Simulation summary

* K$_2$PbZrSe$_4$ (space group P2/m), Ag$_\text{K}$ (site 1 of 2), 1 of 8 replaced: HSE calculated widest band gap in the vicinity of the Fermi level 1.072 eV, calculated E$_{gap}$ (HOMO-LUMO) 1.072 eV
* ZrSn$_3$S$_6$Se$_2$ (space group P3m1), As$_\text{S}$ (site 4 of 6), 1 of 18 replaced: DD-r2SCANH calculated widest band gap in the vicinity of the Fermi level 0.977 eV, calculated E$_{gap}$ (HOMO-LUMO) 0.977 eV, net spin magnetization integrated over the cell 1 μ_B, maximum local spin moment 0.411 μ_B
* CsPO3 (space group Pnma), neutral O vacancy (2-fold site), 40-atom cell: DD-RSH-CAM calculated widest band gap in the vicinity of the Fermi level 9.085 eV, calculated E$_{gap}$ (HOMO-LUMO) 9.085 eV
* Hg$_2$SSe (space group I$\bar{4}$2d), V$_\text{S}^{×}$, 32-atom supercell: r²SCAN calculated widest band gap in the vicinity of the Fermi level 0.453 eV, calculated E$_{gap}$ (HOMO-LUMO) 0.453 eV
* Cd$_5$Zn$_5$S$_8$Te$_2$ (space group P1), Tl$_\text{Cd}$ (site 5 of 5), 1 of 10 replaced: r²SCAN (remark: doubtful) calculated widest band gap in the vicinity of the Fermi level 0.483 eV
* B-type Sc2O3, sodium incorporated on the scandium sublattice (site 3 of 3), substitution level 1/12: HSE (remark: doubtful: a hybrid seldom loses a moment, so this one has probably kept a false state from its start) calculated widest band gap in the vicinity of the Fermi level 2.944 eV, calculated E$_{gap}$ (HOMO-LUMO) 1.530 eV, net spin magnetization integrated over the cell 0.001 μ_B, maximum local spin moment 0.667 μ_B; vs observed: undoped Sc2O3 (bixbyite, Ia-3): band gap 6.3 eV
* Sr$_2$SnO$_4$ (space group Cmce), Ir$_\text{Sn}$, 1 of 4 replaced: vdW-DF2 (remark: doubtful) calculated widest band gap in the vicinity of the Fermi level 1.458 eV; vs observed: undoped Sr2SnO4 (Cmce): optical gap 4.6 eV (roughly, at an unstated temperature, by optical absorption)
* GaBAs2 (space group P3m1): HSE calculated widest band gap in the vicinity of the Fermi level 0.878 eV, calculated E$_{gap}$ (HOMO-LUMO) 0.878 eV